Calculated properties

## hexagonal manganese diboride [P6/mmm, no. 191]
PET-OMat-S (machine-learned potential) results
V/N: 7.5 Å³/atom
observed: volume 7.92 Å³/atom (diffraction)

## wolframite-type nickel molybdate
PBEsol results
V/N: 10.2 Å³/atom

## K2AuCuTe2 [C2/m]
PBEsol results
V/N: 34.8 Å³/atom

## hexagonal lithium nitride [P6/mmm, no. 191], (0001) in-plane biaxial strain of -1%
PET-OMAD-S (machine-learned potential) results
V/N: 10.6 Å³/atom
observed: unstrained Li3N (P6/mmm): volume 11.36 Å³/atom (diffraction)

## rhombohedral magnesium lutetium bismuth oxide Mg$_{2}$LuBiO$_{6}$ [R3, no. 146]
HSE06 results
V/N: 12.0 Å³/atom

## orthorhombic ordered In$_{0.2}$Ga$_{0.8}$P$_{0.8}$Sb$_{0.2}$ [Imm2, no. 44], (001) in-plane biaxial strain of -1%
PBEsol results
V/N: 22.3 Å³/atom

## Pb4HgTe5 [I4/mmm]
GFN1-xTB (tight binding) results
V/N: 29.7 Å³/atom

## AgC2N3 [Pnma], at 2 GPa
PET-MAD-S 1.6 (machine-learned potential) results
V/N: 13.1 Å³/atom
observed: AgC2N3 (Pnma) at ambient pressure: volume 14.53 Å³/atom (diffraction)

## orthorhombic intermetallic Sr$_{2}$Sn [Pnma, no. 62]
PBEsol results
V/N: 36.6 Å³/atom
observed: volume 37.94 Å³/atom (diffraction)

## monoclinic Hg$_{4}$CdZn$_{2}$STe$_{6}$ [Cm, no. 8]
PET-MAD-S 1.6 (machine-learned potential) results
V/N: 31.7 Å³/atom

## Zr3NiO [Cmcm]
r²SCAN results
V/N: 16.0 Å³/atom

## trigonal rhenium hexachloride [P$\bar{3}$1m, no. 162]
BEEF-vdW results
V/N: 28.5 Å³/atom

## monoclinic iron niobium sulfide FeNb$_{2}$S$_{6}$ [Cm, no. 8], ordered, space group Cm, 56% unlike pairs
r²SCAN+rVV10 results
V/N: 18.5 Å³/atom

## orthorhombic ordered AgGe$_{0.5}$Si$_{0.5}$Te$_{2}$ [Fmm2, no. 42], +2% uniaxial deformation along [001]
HSE06 results
V/N: 31.2 Å³/atom

## monoclinic ordered In$_{0.5}$Ga$_{0.5}$Al$_{2}$Bi$_{2}$P [Cm, no. 8]
PBEsol results
V/N: 28.4 Å³/atom

## rhombohedral barium aluminum zirconium oxide BaAl$_{2}$ZrO$_{6}$ [R32, no. 155]
LAK results
V/N: 11.1 Å³/atom